First-principles data

HgIn2Se2 in P-3m1 by an independent-particle absorption spectrum (r2SCAN, shifted to HSE06's gap) → computed energy of the absorption threshold above the fundamental gap 0.07 eV, optical birefringence at 589 nm 0.161, optical constant n at 589 nm 3.31
SrCa(O2)2 in C2/m, gap: HSE06, wavelength: 589, thickness: 500 by an independent-particle absorption spectrum (r2SCAN, shifted to HSE06's gap) → computed energy of the absorption threshold above the fundamental gap 0.21 eV, optical constant n at 589 nm 1.78, optical birefringence at 589 nm 0.179
LiLuMg18Se16S4 in P4/mmm by an independent-particle absorption spectrum (r2SCAN, shifted to G0W0's gap) → computed energy of the absorption threshold above the fundamental gap 0.67 eV, optical birefringence at 589 nm 0.000, optical constant n at 589 nm 2.36
Ba11Zr5Sb6O33 in R3m by an independent-particle absorption spectrum (r2SCAN, shifted to HSE06's gap) → computed energy of the absorption threshold above the fundamental gap 0.19 eV, optical birefringence at 589 nm 0.046, optical constant n at 589 nm 2.24
Lu2O3 in R-3c, gap: HSE06, wavelength: 1030, thickness: 500 by an independent-particle absorption spectrum (r2SCAN, shifted to HSE06's gap) → computed energy of the absorption threshold above the fundamental gap 0.06 eV, optical constant n at 1030 nm 1.96, optical birefringence at 1030 nm 0.045; vs lab value: Lu2O3 (Ia-3): refractive index = 1.9349 (single crystal, at 589.3 nm, small-prism refractometry)
TaW12ReS28 in Pm by an independent-particle absorption spectrum (r2SCAN, shifted to HSE06's gap) → computed energy of the absorption threshold above the fundamental gap 0.76 eV, optical birefringence at 589 nm 1.042, optical constant n at 589 nm 3.74
B3N2 in I-43d by an independent-particle absorption spectrum (r2SCAN, shifted to HSE06's gap) → computed energy of the absorption threshold above the fundamental gap 0.25 eV, optical birefringence at 589 nm 0.000, optical constant n at 589 nm 2.27
Mg2AsN3 in Cmc21 by an independent-particle absorption spectrum (r2SCAN, shifted to HSE06's gap) → computed energy of the absorption threshold above the fundamental gap 0.19 eV, optical birefringence at 589 nm 0.034, optical constant n at 589 nm 2.10
TiNbO4 in I41md, gap: HSE06, wavelength: 589, thickness: 500 by an independent-particle absorption spectrum (r2SCAN+U, shifted to HSE06's gap) → computed energy of the absorption threshold above the fundamental gap 0.23 eV, optical constant n at 589 nm 3.18, optical birefringence at 589 nm 1.537